First-principles data

When CsLuCl2Br2 in R3m is calculated with PBEsol, the volume is 32.4 A^3/atom.
We ran r²SCAN on Hf8FeCoZn2 in I4/mmm and found that its C13 is 93.78 GPa, its C33 is 171.2 GPa, its C44 is 77.00 GPa, its largest single-site spin moment (m_max) is 1.312 μB, its Poisson's ratio (Voigt–Reuss–Hill average) is 0.281 and its longitudinal wave speed cL in a polycrystal is 4.092 km s⁻¹.
We ran r²SCAN+D3(BJ) on C20H18N4 in P-1, No. 2 and found that its formation energy is -0.03 eV per atom.
When rhombohedral Bi2Se3 in R-3m, No. 166 (+3% strain applied along the [1-100] axis) is calculated with HSE06+D3, the computed energy gap is 0.82 eV. Experimentally, unstrained Bi2Se3 (tetradymite, R-3m) has a band gap of 0.27 eV (298 K).
We ran SevenNet-l3i5 (machine-learned potential) on Ti2TaNbNi2Ge10 in I4/mmm, No. 139 and found that its formation energy is -0.12 eV per atom.
When Hf3Ti2S5Se5 in Cm (-2% biaxial strain in the (010) plane) is calculated with r²SCAN+D3(BJ), the elastic strain energy is 5.460 meV atom⁻¹ and the average in-plane normal stress (+ tensile, − compressive) is -2.006 GPa.
We ran r²SCAN on Ca2BiInS5 in Cmc2_1, No. 36 and found that its volume is 23.6 A^3/atom.
We ran PBEsol on PtNi4 in I4/m, No. 87 and found that its volume is 11.4 A^3/atom.
We ran vdW-DF2 on orthorhombic GeS (strained +5.4% in shear between [100] and [010]) and found that its harmonic mean of the directional hole effective masses is 3.567 m_0, its elastic strain energy is 1.433 meV atom⁻¹ and its shear stress is 0.332 GPa. In experiments on unstrained GeS (orthorhombic layered, Pnma), the hole mass is 2.44 m_e (along c, 77 K, ARPES).
We ran PBEsol on ordered Mg0.5Cd0.5Se in I-42d, No. 122 and found that its formation energy is -0.88 eV per atom.
We ran GFN1-xTB (tight binding) on B3N2As in Fmm2, No. 42 and found that its lowest zone-center optical phonon frequency (negative if imaginary) is -187.3 1/cm.
When FeRhPt in P4/nmm, No. 129 is calculated with PBEsol+SOC, the magnetic moment per atom is 0.97 μB/atom.
We ran CHGNet 0.3.0 (machine-learned potential) on NiMn2NbO6 in P1, No. 1 (remark: without LO-TO splitting) and found that its maximum zone-center phonon frequency (no LO-TO splitting) is 622 1/cm.
We ran PBEsol on MnAu3Mg in P2_1/m, No. 11 and found that its lowest zone-center optical phonon frequency (negative if imaginary) is 33.18 1/cm.
When Rb2Cu2TiS4 in P4_2/mcm, No. 132 ((001)-plane biaxial strain: +1%) is calculated with PBEsol, the volume is 22.6 A^3/atom. Experimentally, unstrained Rb2Cu2TiS4 (P42/mcm) has a volume of 22.95 Å³/atom (153 K, diffraction).
When ZrPdGe2 in P4/nmm, No. 129 is calculated with PBEsol, the volume is 16.9 A^3/atom.
When Sr2PtIn3Ga4 in P-4m2, No. 115 is calculated with r²SCAN+SOC, the volume is 23.3 A^3/atom.
We ran LAK on C5H5NTe3 in P-1, No. 2 and found that its electron effective mass m* is 1.08 m_0.
When ZnCdHg4S2Se4 in Cm, No. 8 is calculated with HSE06, the unit-cell parameter a is 7.342 Å, the lattice constant b is 12.76 Å, the c-axis lattice parameter is 6.932 Å, the ρ_calc is 6.954 g/cc, the mean nearest-neighbor separation is 2.520 Å and the angle β between the conventional lattice vectors a and c is 90.11 deg.
When Mo3S4Te2 in P3m1, No. 156 ((0001)-plane biaxial strain: -3%) is calculated with PET-OMat-S+D3(BJ) (machine-learned potential), the volume is 19.0 A^3/atom.
We ran r²SCAN on CaGeSeO6 in P312, No. 149 and found that its computed direct band gap is 3.703 eV.
We ran N12 on BaHSeBr in P6_3mc, No. 186 and found that its static k value is 8.7.
We ran N12 on Ir2Ni in P-3m1, No. 164 ((11-20)-plane biaxial strain: -0.75%) and found that its volume is 12.9 A^3/atom.
When Cu4InGaAl2S8 in Amm2, No. 38 (-1% strain applied along the [100] axis) is calculated with r²SCAN, the unit-cell parameter a is 7.463 Å, the lattice constant b is 7.530 Å, the c-axis lattice parameter is 10.80 Å, the ρ_calc is 4.099 g/cc, the mean nearest-neighbor separation is 2.287 Å and the shortest In–neighbor distance in the first coordination shell is 2.459 Å.